Simulation summary

Li<sub>2</sub>ZnSnSe<sub>4</sub> (#82), biaxial ε<sub>∥</sub> = -1%, (001) plane
functional: PET-MAD-S 1.6 (machine-learned potential)
volume per atom: 24.6 Å³ per atom
experiment: unstrained Li2ZnSnSe4 (Pc): volume 24.45 Å³/atom (296 K, diffraction)

Ta5W2C7 (R-3m), +2% uniaxial strain along [1-100]
functional: DFT-r2SCAN
volume per atom: 11.0 Å³ per atom

Zn<sub>3</sub>SeTe<sub>2</sub> (#156)
functional: PET-OMat-S (machine-learned potential)
volume per atom: 27.6 Å³ per atom

CaBrCl (#10), biaxial ε<sub>∥</sub> = -1.2%, (001) plane
functional: DFT-PBEsol
volume per atom: 29.7 Å³ per atom

PdCu<sub>7</sub>In<sub>4</sub> (#164), uniaxial [11-20] strain of +1%
functional: DFT-PBEsol
volume per atom: 14.8 Å³ per atom

Cr<sub>4</sub>ZnSiC<sub>2</sub> (#187), biaxial ε<sub>∥</sub> = -0.8%, (0001) plane
functional: PET-OMAD-S (machine-learned potential)
volume per atom: 10.4 Å³ per atom

ZrTaTe4 (P-3m1), -1.5% uniaxial strain along [11-20]
functional: rev-vdW-DF2
volume per atom: 27.8 Å³ per atom

Cs<sub>5</sub>RbBr<sub>6</sub> (#10)
functional: PW91
volume per atom: 40.3 Å³ per atom

Ga<sub>3</sub>AsSb<sub>2</sub> (#156), biaxial ε<sub>∥</sub> = +3%, (0001) plane
functional: PBE+D3
volume per atom: 29.0 Å³ per atom

ScAl<sub>3</sub>C<sub>3</sub> (#194)
functional: DFT-PBE
volume per atom: 11.8 Å³ per atom
experiment: volume 11.68 Å³/atom (diffraction)

B2 CuZr, uniaxial [110] strain of +1%
functional: DFT-PBEsol
volume per atom: 16.8 Å³ per atom

Na<sub>4</sub>LiH<sub>5</sub> (#139)
functional: DFT-PBE
volume per atom: 13.0 Å³ per atom